Calculated properties

Formula; Symmetry; Case; experimental value; Functional; Remark; Result
GaInAsBi; R3m; -; -; LDA; -; lowest Γ-point phonon frequency excluding acoustic modes (imaginary reported as negative) 34.46 cm⁻¹
Ti2CaBaO6; Fm-3m; in the BaSrTi2O6 lattice; -; GGA-PBEsol; -; average electron effective mass 0.55 mₑ
ordered Zr0.5Ti0.5Ge; Amm2; ε_[100] = +1.5%, uniaxial; -; PET-OMat-S (machine-learned potential); -; cell volume per atom 17.8 Å3/atom
MoV2Se6; P42/mnm; -; -; r²SCAN; -; net magnetization 0.28 μB per atom
RhNi2Al3; P-3m1; -; -; SevenNet-l3i5 (machine-learned potential); -; formation energy -0.81 eV atom⁻¹
Pb2Bi2O5; P21/c; -; -; MACE-MPA-0 (machine-learned potential); -; lowest Γ-point phonon frequency excluding acoustic modes (imaginary reported as negative) -82.99 cm⁻¹
VKNa2F6; Fm-3m; -; -; GGA-PBEsol; -; "ρ 2.532 g/cm³; mean nearest-neighbour distance 2.208 Å; a 8.689 Å; mean bond length between the Na site and its 12 nearest neighbours 3.082 Å"
Ta3HfSi4; Pmma; -; -; LDA (VWN); -; N(E) within ~0.4 eV of EF 0.406 states/eV per atom
Zr4Zn3SnO12; Im-3; -; -; HSE06; -; calculated energy band gap 4.70 eV
PdNi3Si4; Pm; +0.75% biaxial strain in the (100) plane; -; GGA-PBE; -; cell volume per atom 13.1 Å3/atom
ordered Hg0.8Zn0.2Se; R3m; ε_[0001] = +2%, uniaxial; -; MACE-MPA-0 (machine-learned potential); -; "total energy per atom referenced to zero strain 2.273 meV atom⁻¹; uniaxial stress (tension positive) 1.254 GPa"
TcO3; Pm-3m; -; -; GGA-PBEsol; -; cell volume per atom 12.9 Å3/atom
MnNi; P-6m2; -; -; GGA-PBEsol; "not the ground state; doubtful; without LO-TO splitting"; top zone-centre optical mode 309 cm⁻¹
Mg6O5S; P2/m; -; -; MACE-MPA-0 (machine-learned potential); -; "Voigt–Reuss–Hill shear modulus 73.67 GPa; E_Hill 183.7 GPa"
ZrSnS3Se; P3m1; -2.4% biaxial strain in the (0001) plane; -; PBE+D3(BJ); -; cell volume per atom 22.2 Å3/atom
ordered Sn0.625Ge0.375O; Cm; pressure: 1 GPa; -; rev-vdW-DF2; -; cell volume per atom 16.2 Å3/atom
Al4Ni3; C2/m; -; -; GGA-PBEsol; -; "a 8.648 Å; lattice parameter b 3.277 Å; lattice constant c 6.125 Å; ρ 5.455 g/cm³; mean nearest-neighbour distance 2.442 Å; cell angle beta (conventional cell) 95.12 degrees"
Sn2Cu3Ag3; R-3m; -; -; GGA-PBE; -; cell volume per atom 17.2 Å3/atom
fluorite-type titanium(II) hydride; -; -; volume = 7.25 Å³/atom (diffraction); GGA-PBE; -; cell volume per atom 7.2 Å3/atom
orthorhombic iron diselenide; -; -; -; HSE06; -; calculated minimum direct energy gap 2.209 eV
TiNbSi4; Amm2; -; -; MACE-MPA-0 (machine-learned potential); without LO-TO splitting; top zone-centre optical mode 381 cm⁻¹
MgZnO2; R-3m; -1.6% biaxial strain in the (0001) plane; -; PET-OMAD-S (machine-learned potential); -; cell volume per atom 9.3 Å3/atom
Ge4WSnO8; P2/m; -; -; GGA-PBE; -; cell volume per atom 14.6 Å3/atom
ScInO3; R32; -; -; SevenNet-l3i5 (machine-learned potential); -; bulk elastic modulus 163 GPa